Crystal & Symmetry & System & Functional & Remark & Result & observed \\
\hline
Al$_6$C$_3$N$_2$ & R$\bar{3}$m, no. 166 & - & r2SCAN & - & theoretical band gap 0.00 eV & - \\
Ba5Cr5O14 & P-3m1 & - & r2SCAN+U & - & magnetization M 0.00 Bohr magnetons per atom & - \\
Y$_2$Co$_2$Al & Immm, no. 71 & - & r2SCAN & - & compression modulus 86 GPa & - \\
(110)-oriented tetragonal SiS$_2$ surface & I$\bar{4}$2d, no. 122 & - & r2SCAN+rVV10 & - & ionization potential (IP) 7.00 eV & - \\
Cu2Sb-type MnAlGe & P4/nmm & (110) surface & r2SCAN & - & workfunction 4.10 eV & - \\
lizardite-1T (Mg$_3$Si$_2$O$_5$(OH)$_4$) & - & - & r2SCAN & - & volume 9.9 A^3/atom & volume = 9.95 Å³/atom (293 K, diffraction) \\
Co$_3$Al$_2$Sn$_2$ & Immm, no. 71 & - & PBEsol+DMFT at 600 K with a fixed double counting & - & spectral weight on magnetic ions normalised to the total at the poorer edge of the DMFT energy gap, assigned 0 if there is no gap or a broad band sets it 0.00 % & - \\
Tb2C2Te & C2/c & - & r2SCAN & - & volume 20.3 A^3/atom & - \\
Li2MnH4 & Cmmm & (201) surface & r2SCAN & - & surface energy per unit area 0.38 J/m2 & - \\
C1b MnPtSb & - & - & r2SCAN & - & rigidity modulus 36 GPa; elastic modulus (E) 98 GPa & - \\
LaMnSbO6 & P312 & - & r2SCAN & - & ΔE$_f$ -2.43 eV/atom & - \\
(213)-oriented LiCu$_2$PS$_4$ surface & I$\bar{4}$2m, no. 121 & - & r2SCAN & - & surface energy per unit area 0.49 J/m2 & - \\
CsBaF$_3$ & R3c, no. 161 & - & AFQMC on cohesion (with the RPA's size correction) & - & E$_{coh}$ (AFQMC) 4.645 eV/atom; correlation share of E$_{coh}$ 28 % & - \\
KCo$_2$Se$_3$ & Cmcm, no. 63 & - & r2SCANh & the magnetic order is undecided & magnetization M 0.00 Bohr magnetons per atom & - \\
Cu$_3$Cr$_3$Te$_8$ & R$\bar{3}$m, no. 166 & - & r2SCAN & - & volume 24.9 A^3/atom & - \\
ordered Mg$_{0.2}$Cd$_{0.8}$S & I$\bar{4}$, no. 82 & - & r2SCAN+U & - & volume 24.8 A^3/atom & - \\
Pr$_3$Ta$_2$N$_6$ & I4/mmm, no. 139 & - & r2SCAN & - & ΔE$_f$ -1.56 eV/atom & - \\
HfSn2 & P6222 & - & r2SCAN & - & theoretical density 10.34 g/cm3; signed distance to the hull of all other phases (positive above) -2 meV atom⁻¹; energy of cohesion 4.56 eV/atom; DOS(E$_F$) 0.38 per eV per atom & - \\
Cu$_4$ZnAl & C2/m, no. 12 & - & r2SCAN & - & theoretical density 7.85 g/cm3; signed distance to the hull of all other phases (positive above) 25 meV atom⁻¹; energy of cohesion 3.59 eV/atom; DOS(E$_F$) 0.26 per eV per atom & - \\
AuScS$_2$ & R$\bar{3}$m, no. 166 & - & r2SCAN & - & volume 22.8 A^3/atom & - \\
(31$\bar{1}$)-oriented ordered ZnSnSb$_{0.5}$P$_{1.5}$ surface & C2, no. 5 & - & r2SCAN+rVV10 & may be polar & surface energy per unit area 0.86 J/m2 & - \\
Hf5BN4 & I4/m & - & r2SCAN & - & ΔE$_f$ -1.72 eV/atom & - \\
half-Heusler LiMgP & - & - & r2SCAN+rVV10 & - & rigidity modulus 47 GPa; elastic modulus (E) 111 GPa & - \\
SrO$_2$ & Immm, no. 71 & - & HSE06 & - & theoretical band-gap energy (incl. SOC) 4.25 eV & - \\